DFT results

Mg3BN3 (space group P4/mmm) by G0W0 from r2SCAN => theoretical Eg^dir (G0W0+SOC) 2.14 eV, theoretical energy difference between the lowest direct and fundamental quasiparticle gaps (G₀W₀ including spin–orbit coupling) 0.23 eV
TiNb4C4 (space group I4/m, #87), (001) surface by DFT-PBEsol => γ_surf 2.0 J/m2
Sc5SiS4 (space group I4/m, #87), Cl interstitial (Cl_i) by DFT-r2SCAN (remark: with the framework broken) => Cl binding energy (one added atom) -2.05 eV
Y2SiS (space group I41/amd, #141) by DFT-r2SCAN => magnetization M 0.0 μB per atom
NaTbZnSe3 (space group Cmcm, #63) by r2SCAN+rVV10 => atomic volume 25 Å^3/atom
AgCuHgGeS4 (space group I-4) by a search for surface states (r2SCAN) (remark: a learned potential puts a cut that couldn't be used 0.07 J/m² lower; a narrow gap among heavy atoms, without spin-orbit coupling) => theoretical Eg(surface, semilocal) 0.54 eV
In2VO5 (space group Pnma, #62) by DFT-HSE06 (remark: the magnetic order is undecided) => maximum local magnetic moment 0.73 μ_B, magnetization 0.13 T
SbSiTe3 (space group R-3, #148) by an optimally tuned hybrid with spin-orbit coupling => theoretical band gap Eg 0.8 eV [measured: band gap = 0.6 eV (powder, optical absorption edge)]
LaSi2P6 (space group Cmc21) by r2SCAN+rVV10 => magnetization M 0.0 μB per atom
Ni4Ta2O9 (space group Pbcn, #60), (102) surface by DFT-r2SCAN => γ_surf 1.4 J/m2
LaMg8Al4 (space group I4/mmm) by DFT-r2SCAN => atomic volume 21 Å^3/atom
Mg2TeBr2 (space group R-3m, #166), (0001) surface by r2SCAN+rVV10 => semilocal EA 3.23 eV, VBM depth below vacuum (semi-local functional) 5.20 eV
Ta2Al4C5 (space group R-3m, #166) by DFT-r2SCAN => ρ 7.13 g/cm³, formation energy with respect to competing phases 44 meV/atom, atomization energy per atom 6.56 eV atom⁻¹, electronic DOS g(EF) 0.13 per eV per atom
PbAl2O4 (space group Ama2, #40) by DFT-r2SCAN => magnetization M 0.0 μB per atom
Ba7YW8O32 (space group C2) by B3LYP => E_f -2.9 eV atom⁻¹
MnIr2Zn (space group Fm-3m, #225) by DFT-r2SCAN => degree of current spin polarization (negative when minority-spin dominated) 0.00 %, smallest unscreened plasma frequency for any polarisation direction 4.13 eV, largest principal plasma frequency 4.13 eV, product of bulk resistivity and electron mean free path 12.5 10⁻¹⁶ Ω m², product of bulk resistivity and mean free path along the most favourable axis 12.5 10⁻¹⁶ Ω m², resistivity–mean free path product along the least favorable axis 12.5 10⁻¹⁶ Ω m²
Ta6Mo5Pt (space group Immm, #71), (001) surface by RPBE (remark: on the Ta2MoPt side of (001), C next to Mo, H to Mo and Ta) => RPBE activation energy for CH4 dissociation from the gas phase 0.90 eV, RPBE transition-state energy for CH4 dissociation 0.90 eV
K2Ag2GeSe4 (space group Fddd, #70) by DFT-HSE06 => theoretical band gap Eg 2.1 eV [measured: K2Ag2GeSe4 (orthorhombic): band gap = 2.0 eV]
Rb4ZrSe4 (space group P42/nmc) by r2SCAN+rVV10 => elongation ratio of the Wulff shape 1.91, flatness of the minimum-surface-energy crystal shape 1, area fraction of the dominant facet family in the Wulff shape 73 %, area-averaged γ of the equilibrium crystal shape (ECS) 0.23 J/m2, formation energy of a 5 nm nanoparticle -1.427 eV atom⁻¹, equilibrium morphology sphericity 0.827
Ho3ScO6 (space group R-3, #148) by DFT-r2SCAN => depth of the hole polaron level 1.41 eV, self-trapping energy for holes 0.44 eV
CaNb2O6 (space group Pm-3, #200) by r2SCAN+rVV10 => E_f -3.1 eV atom⁻¹ [measured: CaNb2O6 (Pbcn): formation enthalpy = -2664 kJ/mol (powder, 298.15 K)]
Er2Mn2O7 (space group Fd-3m) by DFT-r2SCAN => atomic volume 11 Å^3/atom [measured: volume = 10.94 Å³/atom (diffraction)]
FeZr7O16 (space group P1, #1), pH: 7 by a Pourbaix diagram (r2SCAN, with tabulated energies of ions and oxides) => ΔG_pbx (pH 7, 1.23 V) 0.07 eV atom⁻¹, dissolved plus gaseous atom fraction on an O- and H-free basis (pH = 7, E = 1.23 V) 0.00 %, volume ratio of oxygen-containing solid products to the parent phase at pH 7 and 1.23 V 1.0
Fe5Co4 (space group I4/mmm, #139) by DFT-r2SCAN => area-averaged γ of the equilibrium crystal shape (ECS) 2.762 J/m2, flatness of the minimum-surface-energy crystal shape 1, elongation ratio of the Wulff shape 1, formation energy of a 5 nm nanoparticle 0.047 eV atom⁻¹